Calculated properties

DFT-PBEsol gives Pd [Fm-3m] ((001) biaxial strain, ε = -2%) a density of states N(E) averaged over approximately EF ± 0.2 eV of 2.066 states/eV per atom, a mean magnitude of the group velocity on the Fermi surface of 3.051 10⁵ m/s, a strain-induced change in total energy of 6.416 meV atom⁻¹ and an average in-plane normal stress (+ tensile, − compressive) of -3.858 GPa.
DFT (LDA) predicts that 2H-AgGaO2 [P6_3/mmc] has an average volume per atom of 12 Å³/atom. As measured, AgGaO2 (Pna21) has a volume of 13.59 Å³/atom (293 K, diffraction).
MACE-MPA-0 (machine-learned potential) predicts that MgZnO2 [Pmn21] (-3% uniaxial strain along [010], other dimensions held) has a strain-induced change in total energy of 6.678 meV atom⁻¹ and a uniaxial stress σ (positive in tension) of -5.833 GPa.
DFT-PBE gives ZrCd2 [I4/mmm] (using the ZrAg2 cell parameters) a density of states N(E) averaged over approximately EF ± 0.2 eV of 1.165 states/eV per atom and a mean magnitude of the group velocity on the Fermi surface of 3.013 10⁵ m/s.
PBE+D3(BJ) gives AlBAs2 [P-4m2] a Voigt–Reuss–Hill shear modulus of 63.94 GPa, a VRH Young's modulus of 155.5 GPa, a C11 of 182.4 GPa, a C12 of 21.62 GPa and a C13 of 57.97 GPa.
SCAN gives GeSiO4 [C2221] (+3% biaxial strain in the (001) plane, other dimensions held) a calculated Eg^dir of 4.902 eV.
DFT (r2SCAN) gives 2H delafossite YCuO2 (remark: without LO-TO splitting) a highest phonon wavenumber at q = 0 (without LO–TO splitting) of 733 cm⁻¹.
hybrid DFT (HSE06) predicts that Ga2BP3 [P3m1] has a calculated Eg^dir of 1.704 eV.
LDA (VWN) predicts that IrNiSi2 [P4mm] has a calculated Eg of 0.0 eV.
DFT-PBEsol gives ordered In0.75Ga0.25P [Amm2] (C2-ordered) an average volume per atom of 24 Å³/atom.
MACE-MPA-0 (machine-learned potential) predicts that SnGe2O6 [C222] (using the TiGe2O6 cell parameters) (remark: without LO-TO splitting) has a highest phonon wavenumber at q = 0 (without LO–TO splitting) of 958 cm⁻¹.
GW (G0W0 from PBE) gives WSeTe [P-6m2] a calculated Eg of 1.0 eV.
MACE-MPA-0+D3(BJ) (machine-learned potential) gives GeSi6C7 [I-4m2] (-1% biaxial strain in the (100) plane) a strain-induced change in total energy of 3.471 meV atom⁻¹ and an average in-plane normal stress (+ tensile, − compressive) of -5.335 GPa.
SevenNet-0 (machine-learned potential) predicts that SrHfNi2Sb2 [R3m] (+2% axial strain along [1-100] at fixed cross-section) has a strain-induced change in total energy of 3.327 meV atom⁻¹ and a uniaxial stress σ (positive in tension) of 2.233 GPa.
AM05 gives TiGeO4 [P-4m2] (on the lattice of HfGeO4) a calculated Eg of 1.1 eV.
DFT-PBE predicts that LaVO3 [Pnma] ((001) biaxial strain, ε = -0.5%) has a density of states N(E) averaged over approximately EF ± 0.4 eV of 0.492 states/eV per atom, a spin polarization around the Fermi energy of 96.46 %, a maximum local spin moment of 1.756 Bohr magnetons, a strain-induced change in total energy of 0.561 meV atom⁻¹ and an average in-plane normal stress (+ tensile, − compressive) of -1.173 GPa. Measurements on unstrained LaVO3 (distorted perovskite, Pnma) find an ordered moment of 1.3 μB (for V, neutron scattering).
DFT (r2SCAN) predicts that Ag3Pt [Pm-3m] has a calculated Eg of 0.0 eV.
DFT-PBEsol predicts that SbFeO3 [R3c] (spin-polarized, FM) has a density of states N(E) averaged over approximately EF ± 0.2 eV of 0.691 states/eV per atom, a spin polarization around the Fermi energy of -62.26 % and a maximum local spin moment of 2.273 Bohr magnetons.
DFT-PBE predicts that Li6BiAs [P4/mmm] has a θD^el of 325.2 K.
SevenNet-0 (machine-learned potential) gives ordered Cd0.25Zn0.75S0.75Se0.25 [R3m] ((0001) biaxial strain, ε = +3%) a strain-induced change in total energy of 13.90 meV atom⁻¹ and an average in-plane normal stress (+ tensile, − compressive) of 3.181 GPa.
DFT-PBE predicts that ScAlO3 [R32] (-2.4% uniaxial strain parallel to [0001]) has an average lateral strain of 0.573 %.
HSE06@PBE gives ordered Pb2Hf0.5Zr0.5SnO6 [Amm2] ((100) biaxial strain, ε = +1%) a calculated Eg of 3.4 eV.
DFT-PBEsol gives ordered Zr0.5Ti0.5Se2 [P-4m2] (at 0.5 GPa) an a-axis lattice constant of 4.493 Å, a c-axis lattice parameter of 6.495 Å, a ρ of 5.762 g/cm³, an average nearest-neighbor distance of 2.612 Å, a smallest first-neighbour distance of titanium of 2.580 Å and a maximum distance from Ti to its first-shell neighbors of 2.580 Å.
DFT-PBE predicts that ordered Hf0.5Zr0.5N [P-6m2] ((0001) biaxial strain, ε = -2%) has a density of states N(E) averaged over approximately EF ± 0.2 eV of 0.276 states/eV per atom.